* Ga₄In₂Te₅Se, point defect Sb_{Te} (site 3 of 5) in a sheet, 1 in every 15 substituted: HSE12 (remark: doubtful) EA 5.22 eV
* Ga₂InN₂As in P3m1, point defect N_{As}⁰ (site 1 of 2), 48 atoms/cell: r2SCAN mean radial displacement of the defect's first coordination shell (positive outward) -0.319 Å, maximum displacement of a host atom from its unrelaxed position 0.554 Å
* HfTiS4 in C2/m, sheet, 2 layers: rVV10 (remark: doubtful: the cells may differ in a second way, such as a distortion that only some of them made, so their differences needn't come from the stated change) valence band maximum below the vacuum level 6.27 eV
* Ga₆P₅Sb in P3m1, point defect V_{Sb}⁰, 48-atom host supercell, chemical potentials taken from the elemental phases: LDA (remark: doubtful: it includes the strain energy of another functional's geometry) formation energy 1.80 eV
* SnGe₄S₄Se in Cm, point defect V_{Ge}⁰ (site 1 of 4), 30-atom host supercell, chemical potentials taken from the elemental phases: rVV10 formation energy 0.80 eV
* InV₂ in I4/mmm, (110) slab, slab thickness = 4.5 Å: r2SCAN workfunction 4.58 eV
* NaScGe2O6 in C2/c: HSE06 theoretical band-gap energy 5.65 eV
* Pd₂GdSi₃ in P6/mmm: PBEsol bulk modulus K 137 GPa
* zinc telluride (ZnTe) in R3̄m, 2D slab, 2 monolayers: mTASK EA 3.37 eV [measured: ZnTe (cubic, F-43m): electron affinity = 3.5 eV]
* Zn₄LaMg₂ in I4/mmm: BEEF-vdW (remark: doubtful: it includes the strain energy of another functional's geometry) formation energy per atom -0.24 eV per atom
* Nb₂Ti₃C₂N₃ in I4/mmm, point defect P_{N} (next to 2 Nb and 4 Ti), 1 in every 15 substituted: r2SCAN+D3(BJ)-ATM D(E) averaged from about 0.4 eV below to about 0.4 eV above EF 0.370 states/eV per atom
* P₂WO₈ in P3̄m1, 2D slab, 2 monolayers: rVV10 valence band maximum below the vacuum level 9.72 eV
* D022 VPd3 in I4/mmm, Pb substituting for Pd (site 1 of 2), 1 in 24: PBEsol (remark: doubtful: the cell isn't fully relaxed) substitution energy E_sub 0.63 eV
* Pd3In in P63/mmc, (0001) surface, 9.1 Å film: r2SCAN+SOC surface energy γ 1.34 J/m^2
* AuPd₃Te₈ in C2/m, point defect As_{Au}, 1 in every 4 substituted: PBEsol (remark: doubtful) substitution energy E_sub 0.31 eV
* GaInN₂ in Cc: DD-r2SCANH theoretical largest energy gap near the Fermi level 1.936 eV, theoretical occupied-unoccupied gap 1.936 eV [measured: In0.5Ga0.5N (alloy, wurtzite, P63mc): band gap = 1.75 eV (film, 295 K, optical absorption)]
* C40 TaSi2 in P6422: r2SCAN unit-cell parameter a 4.783 Å, unit-cell edge length c 6.556 Å [measured: a = 4.773, c = 6.552 Å (CrSi2 type)]
* Heusler GaMnCo₂, point defect Lu_{Mn}, 1 in every 8 substituted: r2SCAN+rVV10 D(E) averaged from about 0.4 eV below to about 0.4 eV above EF 0.781 states/eV per atom, spin polarization near EF 9.67 %, net spin magnetization integrated over the cell 30.89 μB, maximum site-projected spin moment 3.095 μB
* LiBC in P63/mmc, (11-20) surface, 6.9 Å film: r2SCAN surface energy γ 2.91 J/m^2
* Pd₅Zr₃ in P4/mmm, (110) slab, slab thickness = 12.2 Å: PBEsol workfunction 4.12 eV
* Mg₂Ca₆O in Fm3̄m, (111) slab, slab thickness = 17.5 Å: HISS (remark: doubtful: it includes the strain energy of another functional's geometry) surface energy γ 0.63 J/m^2
* Sc₆CN₂ in C2/m: PBEsol formation energy per atom -1.11 eV per atom
* RhCr in P4/mmm, (110) slab, slab thickness = 5.5 Å: LDA (remark: doubtful: it includes the strain energy of another functional's geometry) surface energy γ 4.04 J/m^2
* SnPb₄Se₅ in Immm, (100) slab, slab thickness = 4.3 Å: PBEsol valence band maximum below the vacuum level 4.73 eV